[MACE-MPA-0 (machine-learned potential)] Mo6As5P (space group P-62m) (remark: without LO-TO splitting): highest Γ-point phonon frequency = 295 1/cm
[rev-vdW-DF2] cubic gallium antimonide, shear strain of +1.2% between the [001] and [110] directions (remark: without LO-TO splitting): highest Γ-point phonon frequency = 213 1/cm; vs experiment: unstrained GaSb (zinc blende, F-43m): highest zone-centre phonon 225.6 cm⁻¹ (Raman scattering)
[r2SCAN meta-GGA] Ag2SiS3 (space group Cc), -2% uniaxial strain along [010] (remark: without LO-TO splitting): highest Γ-point phonon frequency = 579 1/cm
[DFT (PBEsol)] orthorhombic Mg3WP3 (space group Cmcm) (remark: without LO-TO splitting): highest Γ-point phonon frequency = 407 1/cm
[MACE-MPA-0 (machine-learned potential)] monoclinic Sc6Lu2InS3 (space group C2/m) (remark: without LO-TO splitting): highest Γ-point phonon frequency = 344 1/cm
[r2SCAN+D3(BJ)] rhombohedral KClF6 (space group R-3), ε_[11-20] = +0.75%, uniaxial (remark: without LO-TO splitting): highest Γ-point phonon frequency = 572 1/cm
[DFT (PBEsol)] GaB2P3 (space group P3m1) (remark: without LO-TO splitting): highest Γ-point phonon frequency = 752 1/cm
[rVV10] rhombohedral BaBi2Se4 (space group R-3m) (remark: without LO-TO splitting): highest Γ-point phonon frequency = 164 1/cm
[DFT (PBEsol)] orthorhombic Ti2TaPd3Ge3 (space group Amm2) (remark: without LO-TO splitting): highest Γ-point phonon frequency = 276 1/cm
[r2SCAN meta-GGA] CoNi3Cu2 (space group P2/m) (remark: without LO-TO splitting): highest Γ-point phonon frequency = 291 1/cm
[HISS] CrIn4 (space group Im-3m) (remark: without LO-TO splitting): highest Γ-point phonon frequency = 279 1/cm
[SevenNet-l3i5 (machine-learned potential)] rhombohedral YNiAuZn (space group R3m), +2.25% isotropic strain within the (0001) plane (remark: without LO-TO splitting): highest Γ-point phonon frequency = 169 1/cm
[rVV10] rhombohedral MoS2 (molybdenum disulfide) (space group R-3m), keeping the HfS2 lattice (remark: doubtful; without LO-TO splitting): highest Γ-point phonon frequency = 280 1/cm; vs experiment: unstrained MoS2 (P63/mmc): highest zone-centre phonon 470 cm⁻¹ (300 K, infrared reflectivity)
[rVV10] rhombohedral HfSeH2 (space group R-3m) (remark: without LO-TO splitting): highest Γ-point phonon frequency = 1292 1/cm
[DFT (PBEsol)] Mo2GaC (space group R3m) (remark: without LO-TO splitting): highest Γ-point phonon frequency = 663 1/cm
[DFT-LDA] Al2AsSb (space group P3m1) (remark: without LO-TO splitting): highest Γ-point phonon frequency = 362 1/cm
[SevenNet-0 (machine-learned potential)] CaAg2GeS4 (space group I222), +1.5% uniaxial strain along [100] (remark: without LO-TO splitting): highest Γ-point phonon frequency = 349 1/cm
[r2SCAN meta-GGA] trigonal CsLiGeF6 (space group P312), under biaxial strain of +3% in the (0001) plane, other dimensions fixed (remark: without LO-TO splitting): highest Γ-point phonon frequency = 601 1/cm
[DFT (PBEsol)] rhombohedral Li2CN2 (lithium cyanamide) (space group R-3m) (remark: without LO-TO splitting): highest Γ-point phonon frequency = 2113 1/cm; vs experiment: Li2CN2 (I4/mmm): highest zone-centre phonon 2035 cm⁻¹ (powder, diffuse-reflectance FTIR)
[PET-MAD-S 1.6 (machine-learned potential)] rhombohedral CdGaAsS (space group R3m) (remark: without LO-TO splitting): highest Γ-point phonon frequency = 301 1/cm
[DFT (PBEsol)] YNaSTe (space group R3m), on the lattice of YInSTe (remark: without LO-TO splitting): highest Γ-point phonon frequency = 241 1/cm
[r2SCAN meta-GGA] karrooite (MgTi2O5) (space group Cmcm) (remark: without LO-TO splitting): highest Γ-point phonon frequency = 790 1/cm; vs experiment: highest zone-centre phonon 784 cm⁻¹ (at room temperature, by Raman spectroscopy, on a powder)
[DFT (PBEsol)] ZnSnP2 (space group P-4m2), +0.8% biaxial strain in the (001) plane (remark: without LO-TO splitting): highest Γ-point phonon frequency = 326 1/cm
[PET-OMAD-S (machine-learned potential)] monoclinic Zr2CoNi (space group P21/m), at 12 GPa (remark: without LO-TO splitting): highest Γ-point phonon frequency = 259 1/cm
[r2SCAN meta-GGA] rhombohedral Be2Zn3Se4Te (space group R3m) (remark: without LO-TO splitting): highest Γ-point phonon frequency = 536 1/cm
[HSE06 hybrid DFT] AuSn2 (space group Pnnm), +4.5% biaxial strain in the (010) plane, other dimensions held (remark: without LO-TO splitting): highest Γ-point phonon frequency = 136 1/cm
[r2SCAN+rVV10] trigonal Sn3S5Te (space group P3m1), keeping the Zr3S5Te lattice (remark: without LO-TO splitting): highest Γ-point phonon frequency = 346 1/cm
[PET-OMat-S (machine-learned potential)] orthorhombic Ta2PdSi2 (space group Immm), keeping the Zr2PdSi2 lattice (remark: without LO-TO splitting): highest Γ-point phonon frequency = 442 1/cm
[HSE06 hybrid DFT] D022 TaPd3 (space group I4/mmm) (remark: without LO-TO splitting): highest Γ-point phonon frequency = 220 1/cm
[EAM (force field)] trigonal PtCuAl (space group P-3m1) (remark: without LO-TO splitting): highest Γ-point phonon frequency = 282 1/cm
[DFT (PBEsol)] cubic Ca3AuN (space group Pm-3m) (remark: without LO-TO splitting): highest Γ-point phonon frequency = 324 1/cm
[MACE-MPA-0 (machine-learned potential)] monoclinic InGaP2 (space group Cm) (remark: without LO-TO splitting): highest Γ-point phonon frequency = 336 1/cm; vs experiment: InGaP2 (alloy, F-43m): highest zone-centre phonon 372 cm⁻¹ (infrared transmission)